Task: estimate the r²SCAN result for Pt3Au2Ga6Al4 (space group R-3m).
Answer: average volume per atom 17.8 Å³ per atom

Q: What does r²SCAN give for BaCa₃ (space group P6₃/mmc, no. 194)?
A: The average volume per atom is 48.6 Å³ per atom.

Task: estimate the r²SCAN result for PtSnY (space group P6₃mc, no. 186).
Answer: average volume per atom 22.2 Å³ per atom

Q: What does r²SCAN give for NbO₆Ra₂Sc (space group R-3m, no. 166)?
A: The average volume per atom is 14.6 Å³ per atom.

Q: What does r²SCAN+rVV10 give for Cl₇ISiTa (space group P1, no. 1)?
A: The average volume per atom is 27.7 Å³ per atom.

Task: estimate the r²SCAN+D4 result for As₄S₃Se₂ (space group P2₁/m, no. 11).
Answer: average volume per atom 26.7 Å³ per atom

Task: estimate the GGA-PBE result for BiCs₆NaTe (space group P-6, no. 174).
Answer: average volume per atom 63.1 Å³ per atom

Task: estimate the r²SCAN result for CaGa₂Ge₂ (space group P-3m1, no. 164).
Answer: average volume per atom 21.6 Å³ per atom

Q: What does r²SCAN+U give for cobalt hexafluorozirconate (CoZrF₆) (space group Pmmm, no. 47)?
A: The average volume per atom is 16.7 Å³ per atom.
In experiments on CoZrF6 (R-3), the volume is 15.07 Å³/atom (diffraction).

Q: What does r²SCAN+rVV10 give for K2W3Mo3Se6 (space group P-6)?
A: The average volume per atom is 22.7 Å³ per atom.

Task: estimate the GGA-PBE result for double perovskite Ca₂FeMoO₆.
Answer: average volume per atom 11.7 Å³ per atom
In experiments on Ca2FeMoO6 (P21/c), the volume is 11.52 Å³/atom (diffraction).

Q: What does r²SCAN+rVV10 give for disodium cyanamide (Na₂CN₂) (space group Fdd2, no. 43)?
A: The average volume per atom is 14.2 Å³ per atom.